Simulation summary

r²SCAN+rVV10 predicts that Pb3Tb14Se24 (space group No. 5) has a volume of 24 Å³ per atom. r²SCAN+rVV10 predicts that Ca4TeSe3 (space group R3m) has a volume of 37 Å³ per atom. DFT-r2SCAN gives SrLu2O4 (space group Pnma) a volume of 14 Å³ per atom. r²SCAN+rVV10 gives Mg3MnTe4 (space group No. 115) a volume of 33 Å³ per atom. r²SCAN+U predicts that monoclinic Bi3FeMo2O12 has a volume of 14 Å³ per atom. r²SCAN+rVV10 predicts that Ag2HgSiSe3S (space group No. 31) has a volume of 25 Å³ per atom. r²SCAN+U gives glaserite-type Na3Fe(PO4)2 a volume of 11 Å³ per atom. DFT-r2SCAN gives FeAlSi (space group No. 64) a volume of 14 Å³ per atom. r²SCAN+rVV10 gives CaSb2Te4 (space group R-3m) a volume of 33 Å³ per atom. r²SCANh predicts that Ba4Ti3O10 (space group No. 42) has a volume of 14 Å³ per atom. DFT-r2SCAN gives Y6Ir2O (space group No. 12) a volume of 24 Å³ per atom. DFT-r2SCAN gives Y2Os5P2 (space group P4/mmm) a volume of 16 Å³ per atom. r²SCAN+U predicts that Mg30FeSnO32 (space group No. 123) has a volume of 10 Å³ per atom. DFT-r2SCAN predicts that Sc2SnC MAX phase has a volume of 18 Å³ per atom. As measured, Ti2O3 (R-3c) has a volume of 10.44 Å³/atom (diffraction). DFT-HSE06 gives Th2S3-type Ti2O3 a volume of 9 Å³ per atom. r²SCAN+rVV10 predicts that NdMo6Se8 (space group No. 148) has a volume of 21 Å³ per atom. r²SCANh predicts that Ti3GeO8 (space group No. 10) has a volume of 10 Å³ per atom. r²SCAN+rVV10 predicts that LiCdCl3 (space group No. 62) has a volume of 23 Å³ per atom. DFT-HSE06 gives Cd2SiS4 (space group No. 82) a volume of 24 Å³ per atom. r²SCANh gives BaGa2SiSe6 (space group P1) a volume of 27 Å³ per atom. DFT-r2SCAN gives Li2Cd2O3 (space group C2/m) a volume of 12 Å³ per atom. DFT-r2SCAN predicts that NaHgIn (space group No. 62) has a volume of 26 Å³ per atom. PBE0 predicts that K2Cd2Ge2O7 (space group No. 162) has a volume of 14 Å³ per atom. DFT-HSE06 gives Na6CaBr8 (space group No. 225) a volume of 29 Å³ per atom.